LaCBr (C2/m, no. 12) by r2SCAN+rVV10 -> magnetization M 0.0 Bohr magnetons per atom
KCoO₂ (I-42d, no. 122) by r2SCAN+U -> calculated minimum direct band gap 1.54 eV
Ba3Fe2O7 (Ccce) by r2SCAN+U fit to orders, mean field -> mean-field Curie temperature from energy mapping 518 K
LaAu2 (P6/mmm) by r2SCAN meta-GGA -> volume 24 Å^3/atom
K₂C₂O₅ (Pmc2₁, no. 26) by r2SCAN meta-GGA -> density 2.29 g cm⁻³, energy relative to the most stable decomposition products 8 meV/atom, atomization energy per atom 5.20 eV/atom
SrCdHf2O6 (R3) by r2SCAN+rVV10 -> ΔH_f -3.2 eV/atom
LaPdTe (P4/nmm, no. 129) by GGA-PBE -> volume 28 Å^3/atom
NaReO4 (P-1) by GGA-PBE -> density 3.06 g cm⁻³, atomization energy per atom 5.45 eV/atom; vs experiment: NaReO4 (I41/a): density 5.39 g/cm³ (298 K)
full-Heusler TiMnRh₂, without spin polarization by r2SCAN meta-GGA -> volume 14 Å^3/atom
ReO₂ (Pa-3, no. 205) by GGA-PBE -> ΔH_f -1.1 eV/atom; vs experiment: ReO2 (orthorhombic, Pbcn): formation enthalpy -449 kJ/mol (298 K)
Mg₃Sc₂Si₃O₁₂ (Ia-3d, no. 230) by r2SCAN meta-GGA -> magnetization M 0.0 Bohr magnetons per atom
BeInAlS₄ (Pnma, no. 62) by r2SCAN meta-GGA -> ion-clamped dielectric constant (r²SCAN) 6.28
U₂Rh₃Si₅ (Ibam, no. 72) by r2SCAN meta-GGA -> ΔH_f -0.8 eV/atom
La₂Eu₂C₂Cl₅ (Immm, no. 71) by r2SCAN+rVV10 -> density 4.87 g cm⁻³, energy relative to the most stable decomposition products 74 meV/atom, atomization energy per atom 5.22 eV/atom, Fermi-level density of states 0.39 per eV per atom
NaBaBi (P-62m, no. 189) by r2SCAN meta-GGA -> density 5.49 g cm⁻³, energy relative to the most stable decomposition products -77 meV/atom, atomization energy per atom 2.77 eV/atom
NdC₄SeF (P1, no. 1) by r2SCAN+rVV10 (remark: 4f moments left out) -> magnetization M 0.0 Bohr magnetons per atom
LiRhSnO₄ (Imma, no. 74) by HSE06 hybrid DFT -> calculated bandgap energy 3.4 eV
Li7Pr2C (P2/m) by GGA-PBEsol -> Hubbard-I promotion energy of an f electron into empty conduction states 3.1 eV
Ba₃Fe₂O₆ (Cm, no. 8) by r2SCAN meta-GGA -> largest local moment 3.46 Bohr magnetons, saturation magnetisation μ_0M_s 0.00 T, E(lowest non-FM order) − E(FM) -246 meV per magnetic atom
NaCoZr₂F₁₁ (C2/m, no. 12) by r2SCAN+U (remark: the magnetic order is undecided) -> largest local moment 2.66 Bohr magnetons, saturation magnetisation μ_0M_s 0.16 T, E(lowest non-FM order) − E(FM) 0.0 meV per magnetic atom
alpha-quartz-type FePO₄ by r2SCAN meta-GGA -> largest local moment 3.76 Bohr magnetons, saturation magnetisation μ_0M_s 0.00 T, E(lowest non-FM order) − E(FM) -24 meV per magnetic atom; vs experiment: FePO4 (Pnma): ordered moment 4.15 μB (for Fe, at 2 K, by neutron diffraction, on a powder)
TmMnCo₂Si₂ (Pmn2₁, no. 31) by r2SCAN meta-GGA (remark: 4f moments left out) -> magnetization M 0.7 Bohr magnetons per atom
post-perovskite CaIrO₃ by GGA-PBE -> largest local moment 0.27 Bohr magnetons, saturation magnetisation μ_0M_s 0.00 T, magnitude of the spin polarization at the Fermi level 0.0 %, E(lowest non-FM order) − E(FM) -1 meV per magnetic atom; vs experiment: saturation moment per atom 0.008 μB (polycrystal, 5 K, SQUID magnetometry)
LaIn₃ (Pm-3m, no. 221) by r2SCAN meta-GGA -> calculated bandgap energy 0.0 eV; vs experiment: band gap 0 eV (a metal, no gap)